DFT results

When CuBF₄ in P2₁/c, monoclinic is calculated with r²SCAN, the C44 is 10.4 GPa, the C55 is 10.4 GPa, the C66 is 15.1 GPa, the C15 is -3.6 GPa, the C25 is 1.2 GPa and the C35 is -11.8 GPa.

When AuAsO₄ in Cc, monoclinic is calculated with r2SCAN+rVV10, the m*_DOS,h is 8.5 m_e, the effective density of states in the valence band at 300 K is 6.3e+20 cm⁻³ and the splitting of the top two valence bands is 0.09 eV.

When V6GaSn in Pm-3 is calculated with r²SCAN, the d ln M/d ln V is 2.57 and the bulk modulus under hydrostatic loading is 125 GPa.

We ran r²SCAN on the 99Ru Mössbauer spectrum of Y2Ru3Ge5 in Ibam and found that its average Mössbauer isomer shift (IS) referenced to ruthenium metal is -0.44 mm/s.

We ran r²SCAN on Ca2RuO4 in Pbca and found that its maximum spin moment within an atomic sphere is 1.10 μ_B, its avg. spin splitting (VBM − 1 eV to VBM) is 0.001 eV, its mean spin-splitting energy over the first 1 eV of the unoccupied bands is 0.006 eV and its E(best non-AM order) − E(best AM order) is 0.5 meV per magnetic atom. In the lab, it shows an ordered moment of 1.3 μB (S-Pbca (insulating), for Ru, neutron powder diffraction).

We ran r2SCAN + SOC on the La-Fe-Al compound La₃Fe₂Al₃ in C2/m, monoclinic and found that its MAE/V is 0.57 MJ/m³, its magnetic anisotropy energy (MAE) is 0.33 meV per magnetic atom, its magnetocrystalline anisotropy field μ₀H_A is 6.3 T, its magnetic hardness parameter κ is 3.76, its upper limit of the energy product is 10 kJ/m³ and its magnetization due to electron spin is 0.22 T.

When TlPb2NpO8 in Cmmm is calculated with r²SCAN, the Fermi-level DOS including spin-orbit effects is 0.16 per eV per atom.

We ran r2SCAN+U+rVV10 on CuF₂·2H₂O in C2/m, monoclinic and found that its electric field gradient (EFG) Vzz at fluorine nuclei is 7.78 ×10²¹ V/m² and its asymmetry parameter η of the F EFG tensor is 0.10.